First-principles data

* ilmenite-type MgGeO3 (R-3): PBEsol mass density 4.922 g/cc, avg. NN distance rNN 1.902 angstrom, lattice parameter along the a axis 4.962 angstrom, cell parameter along the c axis 13.76 angstrom, average distance from Mg to its 6 nearest neighbors 2.099 angstrom [measured: density = 4.97 g/cm³ (ilmenite), a = 4.938, c = 13.743 Å (diffraction)]
* wurtzite BP: PET-OMat-S (machine-learned potential) cell volume per atom 11.8 Å³/atom [measured: BP (F-43m): volume = 11.68 Å³/atom (diffraction)]
* Mg2Ni3P (R-3m): PBEsol ΔEf -0.52 eV/atom
* ordered Hf0.75Ti0.25NiSn (#215): PBEsol cell volume per atom 18.0 Å³/atom
* GaAl2PAs2 (#119): PBEsol (remark: without LO-TO splitting) ω_max(Γ) 413 cm^-1
* MgCuBi (#216), in the unit cell of MgCuSn: r2SCAN D(E) averaged from about 0.2 eV below to about 0.2 eV above EF 0.130 states/eV per atom
* HgZn2S3 (#156): LDA cell volume per atom 20.4 Å³/atom
* TaW2N3 (#189): PBEsol (remark: doubtful) D(E) averaged from about 0.2 eV below to about 0.2 eV above EF 0.458 states/eV per atom
* RuCuAl2 (#123): PBE (remark: doubtful: it includes the strain energy of another functional's geometry) ΔEf -0.49 eV/atom
* NiAs-type IrSn (#194), under biaxial strain of +1.6% in the (0001) plane, other dimensions fixed: PBEsol D(E) averaged from about 0.2 eV below to about 0.2 eV above EF 0.433 states/eV per atom, mean Fermi velocity ⟨vF⟩ 7.296 10⁵ m/s, unscreened plasma energy averaged over polarisation directions 6.153 eV, intraband plasma frequency ωp (E ∥ ab) 6.645 eV, ωp ∥ c 5.025 eV, ⟨ρλ⟩ (orientational average) 11.09 10⁻¹⁶ Ω m²
* ScGaAlN3 (P3m1): MACE-MPA-0 (machine-learned potential) shear modulus (VRH average) 113.2 GPa, aggregate Young's modulus Y (VRH) 290.9 GPa, elastic stiffness coefficient c11 428.3 GPa, elastic stiffness coefficient c12 150.1 GPa, elastic stiffness coefficient c13 100.7 GPa, elastic stiffness coefficient c33 466.8 GPa
* Ca3NSb (#221), -1% equibiaxial strain in (111): PBE theoretical VBM–CBM gap 0.32 eV
* wurtzite BN: PET-OMAD-S (machine-learned potential) shear modulus (VRH average) 360.9 GPa, aggregate Young's modulus Y (VRH) 814.5 GPa, elastic stiffness coefficient c11 881.1 GPa, elastic stiffness coefficient c12 164.2 GPa, elastic stiffness coefficient c13 47.62 GPa, elastic stiffness coefficient c33 1008 GPa [measured: BN (cubic (c-BN), F-43m): shear modulus = 405 GPa; BN (hexagonal, P63/mmc): Young's modulus = 85.5 GPa (ceramic, 298 K, hot-pressed, parallel to pressing direction)]
* LaSCl (P4/nmm): HSE06@PBE theoretical smallest direct gap 2.057 eV
* ordered Al0.25Ga0.75P (#215): PET-OMAD-S (machine-learned potential) bulk modulus B 80 GPa
* CdSnS2 (#160): PBEsol cell volume per atom 28.3 Å³/atom
* RbKTe (#216): PBEsol cell volume per atom 47.3 Å³/atom
* delta-TiH2 (#225): PBE (remark: doubtful: the cell is unstable against strain in DFT) elastic stiffness coefficient c11 132.2 GPa, elastic stiffness coefficient c12 153.2 GPa, elastic stiffness coefficient c44 -6.30 GPa
* ordered Cs0.75Rb0.25Br (#221): PET-OMAD-S (machine-learned potential) shear modulus (VRH average) 5.87 GPa, aggregate Young's modulus Y (VRH) 15.21 GPa, Γ-point frequency of the computational cell's topmost phonon branch 80.95 cm^-1, mixing energy relative to RbBr and CsBr in the Fm-3m structure 6.129 meV atom⁻¹, ν (Hill average) 0.296, longitudinal wave speed cL in a polycrystal 2.340 km/s
* defect chalcopyrite HgGa2S4: PBEsol elastic stiffness coefficient c13 34.28 GPa, elastic stiffness coefficient c33 60.83 GPa, elastic stiffness coefficient c44 33.23 GPa, ν (Hill average) 0.266, longitudinal wave speed cL in a polycrystal 3.786 km/s, transverse wave speed cT in a polycrystalline solid 2.139 km/s
* RbYS2 (#166): PET-OMAD-S (machine-learned potential) shear modulus (VRH average) 27.23 GPa, aggregate Young's modulus Y (VRH) 67.83 GPa, elastic stiffness coefficient c11 86.44 GPa, elastic stiffness coefficient c12 23.82 GPa, elastic stiffness coefficient c13 25.35 GPa, elastic stiffness coefficient c33 78.06 GPa
* ordered GaP0.5As0.5 (#166): GFN1-xTB (tight binding) bulk modulus B 74 GPa
* AlB3N4 (#115), -1.5% equibiaxial strain in (100): GFN1-xTB (tight binding) cell volume per atom 7.0 Å³/atom
* antifluorite Na2O: PET-OMAD-S (machine-learned potential) cell volume per atom 14.2 Å³/atom [measured: volume = 14.25 Å³/atom (diffraction)]